Calculated properties

zirconium disulfide, ultrathin sheet, bilayer, parallel stacking, S above subsurface S | PBE+rVV10L | ionisation energy: 6.38 eV
Ta₆SnSb (Pm3̄, #200), SL with (m, n) = (1, 1) | WC (remark: doubtful) | N(E) within ~0.4 eV of EF: 0.666 states/eV per atom
MgCuCo₂N (P4/mmm, #123), SL with (m, n) = (2, 2) | PBE | V/N: 12.0 Å3/atom
tin disulfide, ultrathin sheet, bilayer, one layer rotated by 180°, S directly above S | PBE+D3(BJ) | ionisation energy: 6.75 eV
molybdenum disulfide, ultrathin sheet, two monolayers stacked with a 180° twist, sulfur above molybdenum | r2SCAN | ionisation energy: 5.60 eV
CdMg₃Se₂S₂ (Pm, #6), SL with (m, n) = (2, 2) | WC | CBM effective mass: 0.19 mₑ
Ni₂SbAs (P6̄m2, #187) | PBE (remark: doubtful: it includes the strain energy of another functional's geometry) | E_form: -0.24 eV/atom
PbGeC₂ (P6₃mc, #186) | r2SCAN (remark: doubtful: it includes the strain energy of another functional's geometry) | E_form: 0.99 eV/atom
GeSnO₄ (P2₁/m, #11) | PBE (remark: doubtful: it includes the strain energy of another functional's geometry) | E_form: -1.54 eV/atom
Mo2S2TeSe (R3m), 1 + 1 superlattice | r2SCAN+rVV10 | E_form: -0.76 eV/atom
Fe2CoPt3NiRh (Pm), 2 + 2 superlattice | PBE | E_form: -0.15 eV/atom
Ta₂ZrNbSi₃Ge (Pm, #6), SL with (m, n) = (2, 2) | PBEsol | ρ: 8.909 g cm⁻³ | average nearest-neighbor distance: 2.600 Å | a-axis lattice constant: 7.747 Å | unit-cell edge length b: 3.529 Å | cell parameter along the c axis: 9.585 Å | conventional-cell β: 90.16 °
Hf4CN (I-4m2) | PET-OMAD-S (machine-learned potential) | G_VRH: 89.44 GPa | Hill Young's modulus EH: 226.8 GPa | C11: 335.5 GPa | C12: 97.00 GPa | C13: 90.19 GPa | C33: 254.7 GPa
CoCuAs2P2 (P-1), 2 + 2 superlattice | SCAN (remark: doubtful: it includes the strain energy of another functional's geometry) | E_form: -0.15 eV/atom
CsRbSnCl₆ (R3̄m, #166), SL with (m, n) = (2, 2) | PBE | CBM effective mass: 0.61 mₑ
CdHgSSe (R3m, #160) | PET-OMAD-S (machine-learned potential) | E_form: -0.40 eV/atom
BiSbSTe2, sheet, two layers, turned 180°, Te over Te | PBE+D3 (remark: doubtful) | ionisation energy: 4.94 eV
Ga₆P₅As (Cm, #8) | PBEsol | V/N: 20.5 Å3/atom
Na₂Mg₂SbAs (Pccm, #49), SL with (m, n) = (2, 2) | r2SCAN (remark: doubtful: it includes the strain energy of another functional's geometry) | E_form: -0.72 eV/atom
CoPdBiAs (Pmm2, #25) | PBEsol | N(E) within ~0.4 eV of EF: 0.734 states/eV per atom
Ga₂SeS, ultrathin sheet, two monolayers stacked with a 180° twist, sulfur above gallium | PBE+D3(BJ) (remark: doubtful) | CBM depth below vacuum: 3.76 eV
TiCrN₂ (P4/mmm, #123), SL with (m, n) = (1, 1) | r2SCAN | E_form: -1.39 eV/atom
zinc-blende GaP (F-43m) | PBEsol | G_VRH: 50.27 GPa | Hill Young's modulus EH: 126.4 GPa | C11: 133.7 GPa | C12: 63.51 GPa | C44: 63.98 GPa | polycrystalline Poisson's ratio ν (Hill average): 0.258 [experimental value: shear modulus = 58 GPa (zincblende, isotropic polycrystal average), Young's modulus = 140 GPa, C11 = 141.2 GPa (cubic ZnS structure), C12 = 62.53 GPa (zincblende, single crystal, 300 K, n-type, 1-8e16 cm-3), C44 = 70.47 GPa (zincblende, single crystal, 300 K, n-type, 1-8e16 cm-3), Poisson's ratio = 0.244 (isotropic average of measured elastic constants)]
WSSe, ultrathin sheet, 2L, θ = 0°, Se-over-hollow registry | HSE06@PBE (remark: doubtful) | CBM depth below vacuum: 4.25 eV